Net moment, by material and method

CsCl-type GdZn
- calculated, PBEsol: 3.738 μB/atom
- calculated, PBE: 3.769 μB/atom
- calculated, LDA: 3.649 μB/atom
- calculated, r2SCAN: 3.87 μB/atom
- experiment: 3.35 μB (saturation moment per atom, CsCl type)
- experiment: 3.75 μB (saturation moment per atom, printed per Gd atom)

Heusler Fe2MnSi
- calculated, optB86b-vdW: 0.75 μB/atom
- calculated, r2SCAN: 0 μB/atom
- calculated, HSE06: 2.224 μB/atom
- calculated, AM05: 0.749 μB/atom
- calculated, PBE0: 0.085 μB/atom
- calculated, MS2: 0.75 μB/atom
- calculated, LDA+SOC: 0.748 μB/atom
- calculated, LDA: 0.748 μB/atom
- experiment: 0.525 μB (saturation moment per atom, magnetization)

HoB2 (P6/mmm)
- calculated, PBEsol: 1.251 μB/atom
- calculated, PBE+U: 1.356 μB/atom
- calculated, r2SCAN: 1.325 μB/atom
- calculated, PBE: 1.256 μB/atom
- calculated, LDA: 1.386 μB/atom
- calculated, WC: 1.274 μB/atom
- experiment: 3.003 μB (saturation moment per atom, single crystal, 2 K, SQUID magnetization at 5 T along the easy axis)
- experiment: 3 μB/atom (in a field of 5 T, at 2 K, by magnetisation, on a single crystal)

Fe2P (P-62m)
- calculated, optB88-vdW: 0.98 μB/atom
- calculated, rVV10: 0.97 μB/atom
- calculated, PBEsol: 0.924 μB/atom
- calculated, LDA: 0.447 μB/atom
- calculated, rev-vdW-DF2: 0.967 μB/atom
- calculated, RPBE: 1.007 μB/atom
- calculated, PBE: 0.983 μB/atom
- calculated, r2SCAN: 1.047 μB/atom
- experiment: 0.9567 μB (saturation moment per atom, hexagonal Fe2P type, magnetisation)
- experiment: 0.98 μB (saturation moment per atom, hexagonal)

orthorhombic FeAlO3
- calculated, r2SCAN: 0 μB/atom
- calculated, r2SCAN+U: 0 μB/atom
- experiment: 0.08 μB (saturation moment per atom, orthorhombic, powder, approximate, spontaneous magnetization per Fe)

LaCo2As2 (I4/mmm)
- calculated, optB86b-vdW: 0.33 μB/atom
- calculated, WC: 0.338 μB/atom
- calculated, LDA: 0.309 μB/atom
- calculated, rSCAN: 0.4 μB/atom
- calculated, HSE06: 0.462 μB/atom
- calculated, PBEsol: 0.33 μB/atom
- calculated, PBE: 0.331 μB/atom
- calculated, r2SCAN: 0.404 μB/atom
- experiment: 0.2 μB (saturation moment per atom, single crystal, 2 K, magnetization against field)

Cu3Mn4ThO12 (Im-3)
- calculated, r2SCAN: 0.55 μB/atom
- calculated, r2SCAN+U: 0.55 μB/atom
- calculated, PBE+U: 0.553 μB/atom
- experiment: 0.645 μB (saturation moment per atom, distorted perovskite, NaMn7O12 type, 4.2 K, magnetisation isotherms)

CeCoGe3 (I4mm)
- calculated, r2SCAN: 0 μB/atom
- experiment: 0.086 μB (saturation moment per atom, single crystal, in a saturating field, along c, magnetization)